First-principles data

At the r²SCAN+SOC level, Cs3RbAu2Bi2 in Pm, No. 6 shows a calculated band-gap energy of 1.09 eV. At the SevenNet-l3i5 (machine-learned potential) level, WN in P-62m, No. 189 shows an atomic volume of 11.1 A^3/atom. In the lab, WN (P-6m2) shows a volume of 10.23 Å³/atom (diffraction). At the r2SCAN level, α-rhombohedral B ([11-20] axis strained uniaxially by +1.5%) shows a strain energy of 1.968 meV atom⁻¹ and a stress along the uniaxial loading direction (positive for tension) of 5.805 GPa. According to PBEsol, MgHgZn2Te4 in P-4m2 has a lowest ω_opt(Γ) (< 0 if imaginary) of 27.71 cm⁻¹. According to AM05, Zn5Hg3S8 in P3m1, No. 156 (remark: doubtful: it includes the strain energy of another functional's geometry) has a ΔH_f of -0.49 eV/atom. According to r²SCAN-L, Ti2Sn in P63/mmc, No. 194 (+3% (0001) biaxial strain, out-of-plane dimension fixed) has a density of electronic states g(E) within roughly 0.2 eV on either side of the Fermi level of 0.658 states/eV per atom, a strain energy of 28.88 meV atom⁻¹ and a mean in-plane stress (negative in compression) of 8.066 GPa. At the r2SCAN level, InO in I4/mmm (+1% biaxial strain in the (001) plane) shows an atomic volume of 18.5 A^3/atom. At the HSE06 level, Ag2AuAsSe4 in I-4 shows a ΔH_f of -0.08 eV/atom. According to r2SCAN, AlGaSe5 in I-4 has an atomic volume of 25.3 A^3/atom. According to r2SCAN, Cd2Zn2Se3Te in C2, No. 5 has an atomic volume of 27.0 A^3/atom. At the PBEsol level, V3GaC2 in P63/mmc, No. 194 shows a ΔH_f of -0.61 eV/atom. According to PBEsol, NbAu3 in P63/mmc, No. 194 (remark: without LO-TO splitting) has an ω_max(Γ) of 191 cm⁻¹. According to SevenNet-0 (machine-learned potential), AgCuAsO4 in I-4 has a lowest ω_opt(Γ) (< 0 if imaginary) of 20.49 cm⁻¹. At the PBEsol level, RbBiO2 in C2/c, No. 15 shows a calculated lowest direct bandgap of 2.007 eV. According to PBEsol, Sc4Sb2AsTe in Cmmm, No. 65 has a density of electronic states g(E) within roughly 0.2 eV on either side of the Fermi level of 0.346 states/eV per atom, a Voigt–Reuss–Hill shear modulus of 44.60 GPa, a polycrystalline Young's modulus (Hill) of 112.0 GPa, a VRH Poisson's ratio of 0.255, a longitudinal sound speed in the polycrystalline material of 4.931 km/s and a polycrystalline transverse sound velocity of 2.827 km/s. At the r²SCANh level, RbCuS in I4/mmm, No. 139 (relaxed from I4/mmm) shows a calculated band-gap energy of 2.51 eV. According to HSE06, Ti2Pd2GeSi in R3m, No. 160 (ε_biax = +2.4% in the (0001) plane) has a calculated lowest direct bandgap of 1.540 eV. According to r2SCAN, TiZn2Si in P4/mmm, No. 123 has a unit-cell parameter a of 3.758 Å, a c-axis length of 3.971 Å, a mass density of 6.121 g cm⁻³, an avg. NN distance r_NN of 2.657 Å, a minimum distance from Si to its nearest neighbors of 2.657 Å and a maximum first-shell Si–neighbour separation r_max of 2.734 Å. According to AM05, α-Sr2VO4 in I4/mmm, No. 139 (ε_biax = +1.6% in the (100) plane) has a density of electronic states g(E) within roughly 0.2 eV on either side of the Fermi level of 0.322 states/eV per atom, a spin polarization near E_F of 82.53 % and a maximum local spin moment of 0.756 μ_B. At the HSE06 level, Cs2KAl3Bi3H3 in R3 shows a highest Γ-point phonon frequency of the simulation cell of 1606 cm⁻¹ and a ΔH_mix relative to CsAlBiH (P3m1) and KAlBiH (P3m1) of 3.089 meV atom⁻¹. At the LDA (VWN) level, CaAg2La in Fm-3m, No. 225 (lattice parameters set to CaMg2La values) shows a density of electronic states g(E) within roughly 0.2 eV on either side of the Fermi level of 0.902 states/eV per atom and an average v_F of 4.002 10⁵ m/s. At the PBEsol level, Nb2MoPt in P4/mmm shows a (ρλ)_avg over directions of 7.659 10⁻¹⁶ Ω m², a bulk resistivity × MFP, basal plane of 8.076 10⁻¹⁶ Ω m², an out-of-plane (c-axis) ρλ product of 6.943 10⁻¹⁶ Ω m², a VRH Poisson's ratio of 0.369, a longitudinal sound speed in the polycrystalline material of 5.186 km/s and a polycrystalline transverse sound velocity of 2.360 km/s. At the r2SCAN level, InGaAl2N4 in P-42m, No. 111 shows a unit-cell parameter a of 4.558 Å, a c-axis length of 4.558 Å, a mass density of 5.165 g cm⁻³ and an avg. NN distance r_NN of 1.944 Å. According to HSE06, C15 NbCr2 in Fd-3m, No. 227 (remark: without LO-TO splitting) has an ω_max(Γ) of 412 cm⁻¹.